Computed values

r²SCAN gives the (110) surface of Cu3O4 (space group P21/c) a surface energy of 1.04 J/m².

r²SCAN gives In2SiO5 (space group Pnma, #62) a volume of 13.0 Å³ per atom.

r²SCAN predicts that Zn3TeS2 (space group P3_1, #144) has an electronic permittivity by r2SCAN of 6.32.

r²SCAN gives the (10-13) surface of Ca7Ni13 (space group P-6m2) a surface energy of 1.19 J/m².

r²SCAN predicts that TlAgSe (space group P2_1/m, #11) has a volume of 25.9 Å³ per atom. In experiments on TlAgSe (Pnma), the volume is 25.11 Å³/atom (diffraction).

r²SCAN+U predicts that V2NF3 (space group P4/mmm) has a magnetic moment of 0.00 μB per atom.

r²SCAN gives Cr3Mn3In2 (space group P4/mmm, #123) a volume of 16.1 Å³ per atom.

r²SCAN predicts that Sm2Nb2O7 (space group Fd-3m, #227) has a volume of 13.0 Å³ per atom.

r²SCAN+rVV10 predicts that MnNi2Bi (space group P6_3/mmc, #194) has a volume of 15.2 Å³ per atom.

r²SCAN predicts that Sc2SnO2 (space group I4/mmm, #139) has an excess of the states just below the Fermi level over those just above of 11 % and a density of states on the side that has fewer of 0.16 per eV per atom.

r²SCAN gives NbO2F (niobium dioxyfluoride) (space group Im-3, #204) a magnetic moment of 0.00 μB per atom.

r²SCAN gives ScMnNi4 (space group F-43m, #216) a formation energy of -0.38 eV per atom.

r²SCAN gives BaY2Mg2C3 (space group P-1, #2) a density of 3.59 g/cm³, an energy above competing phases of 79 meV/atom, a cohesive energy of 4.81 eV/atom and a states at Fermi level of 0.38 per eV per atom.

HSE predicts that Ca3MoO5 (space group Cc, #9) has a formation energy of -2.64 eV per atom.

r²SCAN predicts that MnAl3 (space group P4_2/mnm, #136) has a formation energy of -0.13 eV per atom. Experimentally, MnAl3 (phase not stated) has a formation enthalpy of -15.3 kcal/mol (298 K).

r²SCAN+DMFT at 600 K gives VO (vanadium monoxide) (space group Pmmn, #59) (double counting: following, kelvin: 600) a magnetic ions' share of the states at the poorer edge of the gap by DMFT, taken as 0 if there is no gap or a wide band sets it of 92 %.

r²SCAN gives Fe3Ge (space group P6_3/mmc, #194) a density of 8.12 g/cm³, an energy above competing phases of 11 meV/atom, a cohesive energy of 4.53 eV/atom and a states at Fermi level of 0.39 per eV per atom.

r²SCAN gives antiperovskite Mg3AsN (space group Pm-3m, #221) a formation energy of -0.89 eV per atom.

r²SCAN+rVV10 predicts that Nb2SeO6 (space group Immm, #71) has a largest atomic moment of 0.26 μB, a magnetisation of 0.00 T and a lead of parallel spins over the best other order of -25 meV per magnetic atom.

r²SCAN+rVV10 gives Ti3NbP5 (space group P3m1) a formation energy of -1.11 eV per atom.

r²SCAN predicts that Gd2MoO5 (space group C2/m, #12) (remark: the magnetic order is undecided) has a largest atomic moment of 6.88 μB.

the RPA on a reaction (on r²SCAN's orbitals) gives Zr2Rh3Si4 (space group Cmce) an energy given off on taking up N2 by the RPA of 3.80 eV per molecule.

HSE predicts that tetragonal NaTaO3 (space group P4/mbm) has a theoretical band gap of 3.79 eV. Experiment gives NaTaO3 (perovskite) a band gap of 4.0 eV (undoped photocatalyst).

r²SCAN gives ZrRuSe (space group F-43m, #216) a magnetic moment of 0.00 μB per atom.

r²SCAN predicts that Zr6TaNb2C2N7 (space group R-3m, #166) has a volume of 11.7 Å³ per atom.

r²SCAN gives the ScTi2N (110) surface (space group Cmmm, #65) a surface energy of 1.99 J/m².

r²SCAN predicts that CaCoC (space group P42/mmc) has a density of 3.77 g/cm³, an energy above competing phases of 232 meV/atom, a cohesive energy of 4.73 eV/atom and a states at Fermi level of 0.03 per eV per atom.

r²SCAN+U predicts that NiHf2O5 (space group Pc) has a formation energy of -3.18 eV per atom.

GGA-PBEsol predicts that ordered ScGa0.5Al0.5 (space group Fm-3m, #225) has a volume of 18.4 Å³ per atom.

r²SCAN predicts that Ga2TeF4 (space group P2_1/c, #14) has a density of 4.49 g/cm³, an energy above competing phases of 56 meV/atom and a cohesive energy of 3.89 eV/atom.

r²SCAN gives Mn2Pd2Be (space group Immm, #71) a largest atomic moment of 3.84 μB, a magnetisation of 0.00 T, a size of the spin polarisation at Fermi level of 0.00 % and a lead of parallel spins over the best other order of -15.3 meV per magnetic atom.

r²SCAN gives LiCoAs (space group P4/nmm, #129) a formation energy of -0.47 eV per atom.